Simulation summary

Task: estimate the r2SCAN result for Ga1 Ge1 Na1 O4 (space group I4̄, No. 82).
Answer: hole effective mass m_h* harmonically averaged over directions 2.662 m_0

Task: estimate the LDA result for In4 P4 Se1 Zn1 (space group R3m, No. 160) (ε_biax = +2.4% in the (0001) plane, all other strains zero) (remark: doubtful: the gap is so narrow that the bands may be inverted).
Answer: electron effective mass 0.03 m_0

Q: What does PBE0 give for calcium silicofluoride (space group R3̄, No. 148) (uniaxial [0001] strain of -2%)?
A: The strong-absorption edge at α = 10 × 10⁴ cm⁻¹ is 11.49 eV, the reflectance at 589 nm is 2.087 %, the n(589 nm) is 1.338, the optical constant k at λ = 589 nm is 0.000, the n(193 nm) is 1.377 and the optical constant k at λ = 193 nm is 0.000.

Task: estimate the LDA result for Ir3 Sn4 (space group C2/m, No. 12) (uniaxial [100] strain of -2.4%).
Answer: theoretical bandgap energy 0.00 eV

Task: estimate the PBEsol result for α-SnS (space group Pnma) (remark: doubtful: it relaxed to a cell whose proportions differ from the given one's by over 8%).
Answer: electron effective mass 0.15 m_0
In the lab, it shows an electron mass of 0.45 m_e (density-of-states, approximate).

Task: estimate the PET-OMAD-S (machine-learned potential) result for Ag2ZnS2 (space group P21/c).
Answer: compression modulus 76 GPa

Q: What does PBEsol give for Co2 Mn1 Pd5 (space group Cmmm, No. 65)?
A: The average volume per atom is 13.5 Å3/atom.

Q: What does r2SCAN give for silicon dioxide (space group Ama2, No. 40) (at 12 GPa)?
A: The hole effective mass m_h* harmonically averaged over directions is 3.317 m_0.

Q: What does r2SCAN0 give for CH₃Cl₃Sn (space group Pnma, No. 62) (at 1 GPa)?
A: The theoretical bandgap energy is 6.25 eV.

Q: What does HSE06 give for Se1 Te1 Zr1 (space group I2₁2₁2₁, No. 24) (uniaxial [010] strain of +1%)?
A: The maximum first-shell bond length around selenium is 2.530 Å and the mean ε_trans is -0.199 %.

Task: estimate the r2SCAN result for Cu6 Mo1 O8 (space group Pm3̄, No. 200) (uniaxial [110] strain of -1.2%).
Answer: average DOS within approximately ±0.4 eV of the Fermi level 0.733 states/eV per atom, total energy per atom referenced to zero strain 0.114 meV atom⁻¹ and stress along the uniaxial loading direction (positive for tension) -0.344 GPa

Q: What does r2SCAN give for Cd1 O2 Zn1 (space group P3m1, No. 156) (uniaxial [11̄00] strain of +0.5%)?
A: The mean ε_trans is -0.182 %.

Task: estimate the r2SCAN+rVV10 result for C4MnNS5 (space group C2/c) (at 1 GPa).
Answer: hole effective mass m_h* harmonically averaged over directions 1.880 m_0

Q: What does r2SCAN+D4 give for C₆H₈N₂O₂ (space group P2₁/c, No. 14) (+2% equibiaxial strain in (010))?
A: The theoretical bandgap energy is 2.54 eV.

Q: What does r2SCAN give for Fe7 Pd3 (space group C2/m, No. 12) (ferromagnetically ordered)?
A: The average volume per atom is 13.2 Å3/atom.

Q: What does PBEsol give for Ir1 P1 Y1 (space group P6̄m2, No. 187)?
A: The average DOS within approximately ±0.2 eV of the Fermi level is 0.642 states/eV per atom, the ⟨v_F⟩ is 4.833 10⁵ m/s, the Hill-averaged shear modulus G_H is 51.62 GPa, the isotropic Young's modulus in the Voigt–Reuss–Hill (VRH) scheme is 138.6 GPa, the elastic stiffness constant C11 is 277.2 GPa and the elastic stiffness constant C12 is 181.2 GPa.

Task: estimate the PBEsol+DMFT result for chromium gallium carbide MAX phase (-3% equibiaxial strain in (0001)).
Answer: largest lasting magnetic moment of any d shell in the paramagnetic regime 0.311 μ_B, highest instantaneous on-site magnetic moment of the d electrons 1.932 μ_B and QP mass enhancement 1.332

Q: What does HSEsol give for Co1 In3 Ir2 (space group P3̄m1, No. 164)?
A: The average DOS within approximately ±0.2 eV of the Fermi level is 0.298 states/eV per atom, the near-E_F spin polarization is 29.32 % and the maximum atom-resolved spin moment is 1.784 μ_B.

Task: estimate the HSE06+D3 result for S1 Sb4 Se3 Te2 (space group R3m, No. 160) (-2% equibiaxial strain in (0001)).
Answer: average volume per atom 27.7 Å3/atom

Task: estimate the HSE06 result for B3 Ga2 N1 Sb4 (space group R3m, No. 160).
Answer: theoretical bandgap energy 0.00 eV

Q: What does PBEsol give for SrAgGe3 (space group I4mm)?
A: The compression modulus is 67 GPa.

Q: What does TPSS give for F5 Sc1 Sr1 (space group Immm, No. 71) (remark: doubtful: it includes the strain energy of another functional's geometry)?
A: The ΔE_f is -3.94 eV per atom.

Task: estimate the PET-MAD-S 1.6 (machine-learned potential) result for thortveitite (Sc2Si2O7) (space group C2/m).
Answer: average volume per atom 11.5 Å3/atom
When it is measured, the volume is 11.47 Å³/atom (diffraction).

Q: What does r2SCAN give for Ba2 Ca2 Li1 Zn1 (space group Amm2, No. 38)?
A: The average DOS within approximately ±0.2 eV of the Fermi level is 0.933 states/eV per atom.

Task: estimate the PBEsol result for HfZr3Ti3Al (space group P3m1).
Answer: ΔE_f -0.06 eV per atom

Q: What does LDA (VWN) give for Co4 Fe1 Re3 (space group I4/mmm, No. 139)?
A: The theoretical bandgap energy is 0.00 eV.

Q: What does r2SCAN+D3(BJ) give for CO2 (space group Pa-3) (-1.5% uniaxial strain along [110]) (remark: doubtful)?
A: The hole effective mass m_h* harmonically averaged over directions is 4.175 m_0.

Task: estimate the rev-vdW-DF2 result for S8 Se2 Sn4 Ti1 (space group C2/m, No. 12).
Answer: average volume per atom 23.0 Å3/atom

Q: What does PET-MAD-S 1.6 (machine-learned potential) give for As2 Cd1 Fr2 Zn1 (space group P6̄m2, No. 187) (+0.5% equibiaxial strain in (0001))?
A: The average volume per atom is 34.6 Å3/atom.

Task: estimate the r2SCAN result for CsVSe2 (space group C2/c) (spins alternating (110) planes).
Answer: magnetic moment 0.00 μ_B/atom

Task: estimate the PET-OMat-S (machine-learned potential) result for Co2 La2 Li1 Mg1 Si4 (space group C222, No. 21).
Answer: average volume per atom 17.7 Å3/atom

Q: What does HSE06 give for Cr1 Mo2 N2 Nb1 (space group P4mm, No. 99) (+2% equibiaxial strain in (001)) (remark: doubtful)?
A: The maximum atom-resolved spin moment is 2.856 μ_B.